First-principles data

Within MACE-MPA-0+D3(BJ) (machine-learned potential), In2NP (P3m1, No. 156) is found to have a formation energy of 0.02 eV per atom.

ordered Hf0.5Ti0.5O2 (P2_1/c, No. 14) was studied in LDA, where its formation energy equals -3.68 eV per atom. When HfTiO4 (orthorhombic alpha-PbO2 type, disordered, Pbcn) is measured, the formation enthalpy is -2034 kJ/mol (powder, 298 K, oxide-melt solution calorimetry with tabulated oxide enthalpies).

beta-GaAlO3 was studied in PBEsol, where its formation energy equals -2.51 eV per atom.

Within PBEsol, LuGa3O6 (R3) (remark: doubtful: it includes the strain energy of another functional's geometry) is found to have a formation energy of -2.37 eV per atom.

ordered Sn0.75Si1.25GeC (Pm, No. 6) was studied in PBEsol, where its formation energy equals 0.36 eV per atom.

Within SevenNet-l3i5 (machine-learned potential), MoReS4 (P-3m1, No. 164) (remark: doubtful: it includes the strain energy of another functional's geometry) is found to have a formation energy of -0.57 eV per atom.

1T-tin diselenide was studied in LDA, where its formation energy equals -0.34 eV per atom. Measurements on it find a formation enthalpy of -124.7 kJ/mol (298 K).

Within rev-vdW-DF2, SnZrMoSe6 (P3m1, No. 156) is found to have a formation energy of -0.64 eV per atom.

PbCdSeTe (R3m) was studied in revTPSS, where its formation energy equals -0.42 eV per atom.

PdNiIn2 (P2_1/m, No. 11) was studied in PBE, where its formation energy equals -0.28 eV per atom.

Within MACE-MPA-0 (machine-learned potential), Pd2CoNi (P3m1) is found to have a formation energy of 0.06 eV per atom.

Within r2SCAN, Al6N5Sb (Cm, No. 8) is found to have a formation energy of -0.98 eV per atom.

BaMnGe2 (I4/mmm, No. 139) was studied in PBEsol, where its formation energy equals -0.23 eV per atom.

Within LDA, ordered Hf0.5Zr0.5O2 (Pmmn, No. 59) is found to have a formation energy of -3.90 eV per atom.

TaAlB4 (Pmmm, No. 47) was studied in PBEsol (remark: doubtful: it includes the strain energy of another functional's geometry), where its formation energy equals -0.34 eV per atom.

Within PET-OMat-S (machine-learned potential), WCu (Pm-3m) is found to have a formation energy of 0.62 eV per atom.

Within LDA, titanium aluminide (Pmmm, No. 47) (Pmmm atomic arrangement) (remark: doubtful: it includes the strain energy of another functional's geometry) is found to have a formation energy of -0.18 eV per atom. In experiments on TiAl (γ, P4/mmm), the formation enthalpy is -75.32 kJ/mol, or -0.3903 eV/atom (300 K).

Within SevenNet-l3i5+D3(BJ) (machine-learned potential), calcium fluoride (Pmc2_1, No. 26) is found to have a formation energy of -3.86 eV per atom. Experimentally, CaF2 (Fm-3m) has a formation enthalpy of -290.3 kcal/mol, or -4.196 eV/atom.

Within PET-MAD-S 1.6 (machine-learned potential), ordered Zn3P1.5As0.5 (R-3m, No. 166) is found to have a formation energy of -0.09 eV per atom.

Within PBE, NaCrSe2 (R-3m, No. 166) is found to have a formation energy of -0.81 eV per atom.

YHfNO2 (Pmma) was studied in PBEsol, where its formation energy equals -2.67 eV per atom.

Within PBEsol, ordered PdSe0.75S1.25 (R3, No. 146) is found to have a formation energy of -0.28 eV per atom.

Within PBE, Mn2CoPd (P4/mmm) is found to have a formation energy of -0.09 eV per atom.

yttrium nickel borocarbide (I4/mmm, No. 139) was studied in PBEsol, where its formation energy equals -0.56 eV per atom.